Calculated properties

ScHf4N5 [#87] / r²SCAN / atomic volume: 11.5 A^3/atom
LaAgOTe [#129] / AMSET without the carriers' screening of phonons (r2SCAN's bands fitted to HSE06's, with spin-orbit coupling) / AMSET-calculated hole mobility μh at 900 K: 7 cm²/Vs / AMSET-calculated p-type power factor maximized over carrier concentration at 900 K: 5.4 μW/(cm K²) / Seebeck coefficient calculated with AMSET at 900 K and a hole concentration of 10¹⁹ cm⁻³: 391 uV/K / ZT_max (p-type, T = 900 K, κph assumed): 0.32 / AMSET-calculated p-type mobility at 900 K along the axis with the second-highest mobility: 9 cm²/Vs / polar optical phonon scattering rate of holes in the pure crystal at 900 K: 380.6 per ps
Ba5Pd2Au5 [C2/m] / r²SCAN / calculated bandgap energy: 0.00 eV
Sc2O3 [R-3c] / r2SCAN's bands fitted to HSE06's (with spin-orbit coupling) / HSE06 band gap of the underlying bands, including spin–orbit coupling: 6.03 eV
Ba2TiSi2O8 [#100] / r2SCAN+U / net magnetization: 0.00 μ_B/atom
Zn2SiTe4 [I-4] / HSEsol, of the electrons alone, at long wavelengths / birefringence δ: 0.015 / refractive index (RI): 2.916
monoclinic SrBiO3 / HSE / HSE06 lattice thermal conductivity in the a direction at room temperature from the phonon BTE: 1.81 W/(m K) / lattice thermal conductivity along the b axis at room temperature from the Boltzmann transport equation with HSE06: 1.73 W/(m K) / component of the lattice thermal conductivity tensor along c at room temperature (DFT-HSE06, BTE): 1.77 W/(m K) / Λ50 at room temperature (phonon BTE, HSE06): 10.3 nm / directionally averaged lattice thermal conductivity κL of the isotopically pure crystal at room temperature from the HSE06 phonon BTE: 1.78 W/(m K) / proportion of heat-carrying phonon scattering due to 4-phonon interactions at room temperature (Peierls-Boltzmann equation, HSE06 hybrid functional): 16.9 %
La(IO3)3 [Cc], (100) surface / r²SCAN / specific surface energy: 0.43 J/m^2
CaPr2BeO5 [Pna21] / HSE (remark: 4f levels left out) / calculated Eg (direct): 5.51 eV
BaZrO3 [#140] / r²SCAN / G: 97 GPa / Young's modulus E: 243 GPa; vs measured: BaZrO3 (Pm-3m): Young's modulus 240.5 GPa (polycrystal, 96% dense, 298 K); BaZrO3 (cubic perovskite, Pm-3m): shear modulus 103 GPa
Ba3Tl4Pb7 [#12] / r2SCAN, with independent particles / k_film(365 nm): 3.28 / film refractive index at 365 nm: 1.65
Ca5Ge3F [#140] / r²SCAN (remark: without scattering by electrons or spins; metallic, and in good metals electrons carry most of the heat; the lattice part leaves out scattering by electrons, so may be too high) / lattice contribution to the thermal conductivity along a at room temperature (Boltzmann transport, r2SCAN functional): 2.46 W/(m K) / r2SCAN lattice thermal conductivity κL in the b direction at room temperature from the phonon Boltzmann equation: 2.46 W/(m K) / c-axis lattice thermal conductivity at room temperature from the Boltzmann transport equation with r2SCAN: 2.29 W/(m K) / κL (avg., isotopically pure, 300 K, r2SCAN-BTE): 2.45 W/(m K) / LTC in the direction of easiest heat flow at room temperature from the phonon Boltzmann equation at the r2SCAN level: 2.46 W/(m K)
Ag2HgGeSe2S2 [#31] / HSE / atomic volume: 25.1 A^3/atom
wurtzite InP / a calculation of effective masses (r2SCAN on HSE06's structure, without spin-orbit coupling) / absolute CBM offset between spin channels: 0.00 eV / interband spacing to the next-higher band at the electron band edge: 0.41 eV / smallest separation ΔE_min to the next band for near-edge hole states: 0.00 eV / hole effective mass in the lightest direction: 0.65 mₑ / highest hole effective mass in any crystal direction: 0.98 mₑ / depth of the highest opposite-spin valence state below the valence band maximum: 0.00 eV; vs measured: InP (P63mc): hole mass 0.81 m_e (nanostructure, along c, magneto-photoluminescence up to 29 T)
LiCuGa2S4 [#82] / r²SCAN / G: 31 GPa / Young's modulus E: 81 GPa
Zr3In [Pm-3m], (111) surface / r2SCAN+rVV10 / specific surface energy: 1.88 J/m^2